Simulation summary

Task: estimate the GGA-PBEsol result for LaNa$_2$KI$_6$ in R3, No. 146 (+1.5% biaxial strain in the (0001) plane, other dimensions held).
Answer: ε$_s$ 7.2

Q: What does GGA-PBEsol give for Cd$_2$InTlF$_4$Cl$_2$ in I4mm, No. 107 (at 2 GPa)?
A: The ε$_s$ is 20.6.

Q: What does GGA-PBEsol give for AgNaBeSiSe$_4$ in I$\bar{4}$, No. 82?
A: The ε$_s$ is 9.6.

Q: What does GGA-PBEsol give for ordered AgTe$_{0.25}$S$_{1.75}$ in P1, No. 1 (remark: doubtful)?
A: The ε$_s$ is 13.5.

Task: estimate the r²SCAN result for ZnBa$_2$Te$_2$F$_2$ in P$\bar{4}$m2, No. 115 (+3.38% shear strain between [001] and [100]).
Answer: ε$_s$ 12.1

Task: estimate the GGA-PBEsol result for ordered Ga$_{0.75}$Al$_{0.25}$P$_{0.5}$As$_{0.5}$ in Pmm2, No. 25 (at 1 GPa) (remark: doubtful).
Answer: ε$_s$ 13.0

Task: estimate the GGA-PBEsol result for TlRbHgTe in F-43m (remark: doubtful).
Answer: ε$_s$ 21.4

Task: estimate the GGA-PBEsol result for ZnLiRbS$_2$ in C2/c, No. 15 (+4.5% biaxial strain in the (100) plane).
Answer: ε$_s$ 10.8

Task: estimate the GGA-PBEsol result for Ta$_2$La$_4$Na$_2$S$_{11}$O in P1, No. 1 (at 4.5 GPa) (remark: doubtful).
Answer: ε$_s$ 26.3

Q: What does GGA-PBEsol give for ZnLi$_4$N$_2$ in R$\bar{3}$m, No. 166?
A: The ε$_s$ is 9.8.

Q: What does GGA-PBEsol give for Mg3ZnSi2O8 in R-3m (on the lattice of Mg3ZnGe2O8)?
A: The ε$_s$ is 11.2.

Q: What does GGA-PBEsol give for ordered Na$_{0.5}$Li$_{0.5}$GaS$_2$ in I$\bar{4}$, No. 82?
A: The ε$_s$ is 8.0.

Q: What does r²SCAN give for NbInO$_4$ in Pnc2, No. 30 (+1.2% biaxial strain in the (001) plane)?
A: The ε$_s$ is 20.2.

Q: What does GGA-PBEsol give for OsBa$_2$O$_6$ in P$\bar{3}$m1, No. 164?
A: The ε$_s$ is 25.0.

Task: estimate the GGA-PBEsol result for NbLaBa$_2$O$_6$ in I4/m, No. 87.
Answer: ε$_s$ 59.3
In experiments on NbLaBa2O6 (C2/m), the static permittivity is 45 (Hakki-Coleman resonator).

Q: What does r²SCAN give for SrBaRbO$_6$Br in R3m, No. 160?
A: The ε$_s$ is 9.8.

Q: What does GGA-PBEsol give for MgSbSe$_2$I in C2/m, No. 12?
A: The ε$_s$ is 27.8.

Task: estimate the r²SCAN result for ilmenite-type ZnSiO$_3$ in R$\bar{3}$, No. 148.
Answer: ε$_s$ 12.4

Q: What does GGA-PBEsol give for Mg4SiGeO8 in P3m1?
A: The ε$_s$ is 8.3.

Task: estimate the GGA-PBEsol result for ordered CsNaSe$_{0.5}$Te$_{0.5}$ in P4mm, No. 99.
Answer: ε$_s$ 9.1

Q: What does GGA-PBEsol give for ordered Al$_{0.2}$In$_{0.8}$P$_{0.8}$Sb$_{0.2}$ in P1, No. 1 (remark: doubtful)?
A: The ε$_s$ is 14.6.

Task: estimate the GGA-PBEsol result for SrBa$_2$O$_3$ in P$\bar{3}$m1, No. 164.
Answer: ε$_s$ 46.8

Task: estimate the GGA-PBEsol result for PbZnSe2 in Cm.
Answer: ε$_s$ 13.8

Q: What does r²SCAN+D3(BJ) give for YLaK$_2$O$_4$ in P2/m, No. 10 (+1.12% shear strain between [010] and [001])?
A: The ε$_s$ is 15.5.